Benchmark for LaBO3 (Pnma)

Static dielectric constant. Calculations give 14.1 with DFT-r2SCAN, 14.6 with DFT-HSE06 and 13.4 with r2SCAN+rVV10. Measurements give 12.5 (ceramic, microwave frequency, sintered at about 1200 C) and 11.8 (ceramic, at about 15 GHz, sintered at 1300 C).

Volume. Calculations give 12.66 Å³/atom with SevenNet-0 (machine-learned potential), 12.02 Å³/atom with HSE06+D3, 12.63 Å³/atom with SevenNet-l3i5 (machine-learned potential), 12.37 Å³/atom with DFT-HSE06, 12.4 Å³/atom with DFT-r2SCAN, 12.24 Å³/atom with r2SCAN+rVV10, 12.65 Å³/atom with DFT-PBE and 12.12 Å³/atom with DFT-PBEsol. Experiment gives 12.39 Å³/atom (296 K, diffraction) and 12.52 Å³/atom (diffraction).